Simulation summary

According to MACE-MPA-0 (machine-learned potential), Pt4SiGe3 (Pm) has a formation enthalpy of -0.5 eV per atom.
According to PBEsol, the (111) surface of cubic diamond (carbon) (hydrogen-terminated film, 10.3 Å thick) has a surface formation energy with respect to the bulk and H2 molecules of -0.923 J/m2.
According to PET-OMat-S (machine-learned potential), SnGeSiN4 (P21/m) (remark: without LO-TO splitting) has a top zone-centre optical mode of 935 cm⁻¹.
According to PBEsol+D3(BJ), ordered In0.25Ga0.75P0.75As0.25 (#1) has a theoretical band-gap energy of 0.9 eV.
According to SevenNet-l3i5 (machine-learned potential), a neutral Sc-on-Al antisite defect (Sc_Al) (site 2 of 2) in Al2Ga3ScN6 (#156) (36-atom supercell, referenced to the pure elements) has a ΔE_f of -0.5 eV.
According to MACE-MPA-0 (machine-learned potential), a neutral vacant Mo site (Va_Mo) in ordered W0.5Mo0.5S2 (#187) (24-atom supercell, referenced to the pure elements) (remark: doubtful: it includes the strain energy of another functional's geometry) has a ΔE_f of 5.5 eV.
At the PBE level, a neutral C interstitial in Nb2AlC MAX phase (P63/mmc) (under -0.75% of biaxial strain in the (0001) plane (on the ordered crystal's own axes), 32-atom cell) shows a mean density of states in a window of roughly ±0.4 eV centred on E_F of 0.377 states/eV per atom.
At the PBE level, TiHf2SiO8 (#119) shows a static dielectric constant κ of 18.
According to AM05, a (10-10) slab of NiFe2 (thickness ≈ 10 Å, indexed as {211} in the underlying cubic cell, Ru substituted for the outermost Fe) has a theoretical band-gap energy of 0.0 eV.
At the PBEsol level, the (001) surface of C49 HfSi2 (Cmcm) (3.6 Å film) shows a mean density of states in a window of roughly ±0.2 eV centred on E_F of 0.600 states/eV per atom.
At the PBEsol level, TiZr2N3 (#139) shows a mean density of states in a window of roughly ±0.4 eV centred on E_F of 0.386 states/eV per atom.
At the r2SCAN level, the B3Al2As5 (100) surface (#5) (film thickness 16.5 Å) shows a mean nearest-neighbour (NN) spacing of 2.170 Å, a film thickness (nucleus to nucleus) of 16.00 Å and a shortest interatomic distance of 2.003 Å.
At the LDA level, the delta′-dititanium nitride (001) surface (film thickness 8.9 Å) shows a surface energy σ of 2.4 J/m2.
At the PBEsol level, zinc replacing boron (site 3 of 5) in As3B5GaP3 (P3m1, trigonal) (1 in 15) shows an energy of substitution of 0.5 eV.
According to PBE0@PBE, the zinc blende cadmium telluride (110) surface (#216) (film thickness 4.7 Å) has an E_vac − E_VBM of 6.2 eV. In experiments on the (110) surface of CdTe (F-43m), the ionisation energy is 5.78 eV ((110) face).
At the PBEsol level, an isolated sheet of CoCr3S4Br4 (remark: doubtful: it includes the strain energy of another functional's geometry) shows a formation enthalpy of -0.7 eV per atom.
At the PET-MAD-S 1.6 (machine-learned potential) level, ordered Al0.5Ga0.5As0.75Sb0.25 (#25) shows a formation enthalpy of -0.4 eV per atom.
According to PBE, the L10 GaMn (110) surface (film thickness 7.7 Å) has a mean nearest-neighbour (NN) spacing of 2.628 Å, a film thickness (nucleus to nucleus) of 6.093 Å and a shortest interatomic distance of 2.604 Å.
At the r2SCAN level, the (0001) surface of hcp Ru (P63/mmc) (8.6 Å film) shows a mean density of states in a window of roughly ±0.2 eV centred on E_F of 1.174 states/eV per atom.
According to PBE, neutral interstitial O (O_i) in ordered Zr0.25Ti0.75O2 (#8) (cell size N_atoms = 48) has a theoretical largest eigenvalue gap in the neighborhood of the Fermi level of 2.354 eV and a theoretical HOMO-LUMO energy gap ΔE_HL of 2.354 eV.
At the HSE06@PBE level, t-hafnium oxide shows a theoretical band-gap energy of 6.5 eV. In the lab, HfO2 (phase not stated) shows a band gap of 5.8 eV.
At the r2SCAN level, ordered AlTa0.5Nb0.5O4 (#65) shows a CBM effective mass of 0.94 m0.
According to SevenNet-0+D3(BJ) (machine-learned potential), a Zn-for-Ga substitution (Zn_Ga) in GaP (gallium phosphide) (#156) (1 out of 18) has an energy of substitution of 0.6 eV.
At the PBE level, ordered Mg1.5Zn0.5SnO4 (#166) (remark: doubtful) shows a hole effective mass (harmonic mean over directions) of 1.948 m0.
According to vdW-DF-C09, Ag3Zn (#194) has a theoretical band-gap energy of 0.0 eV.
At the r2SCAN level, an isolated sheet of ScGe2SbSe5 (#156) (1-layer-thick film) (remark: doubtful) shows a CBM depth below vacuum of 5.5 eV.
According to PBE, the Hg2Mg (100) surface (#139) (film thickness 3.9 Å) has a surface energy σ of 0.4 J/m2.
At the LDA level, the (100) surface of TiSiO4 (Cmmm) (6.2 Å film) shows a theoretical band-gap energy of 3.2 eV.
At the r2SCAN+D3(BJ) level, a B-for-C substitution (B_C) in PdCs2C2 (#164) (1 out of 12) (remark: doubtful) shows a total spin moment per cell of 1 Bohr magnetons and a maximum site-projected spin moment of 0.223 Bohr magnetons.
At the PBE level, the (001) surface of MnP-type PdSi (Pnma) (15.2 Å film) (remark: doubtful: it includes the strain energy of another functional's geometry) shows a surface energy σ of 1.5 J/m2.
At the r2SCAN level, a neutral Cd-on-Pd antisite defect (Cd_Pd) in CdPd2La2 (#127) (cell size N_atoms = 30) shows a mean density of states in a window of roughly ±0.4 eV centred on E_F of 0.635 states/eV per atom.
According to vdW-DF-cx, the ordered In0.4Ga0.2Al0.4As (11-20) surface (#160) (film thickness 6.2 Å) (remark: doubtful: it includes the strain energy of another functional's geometry) has a surface energy σ of 0.8 J/m2.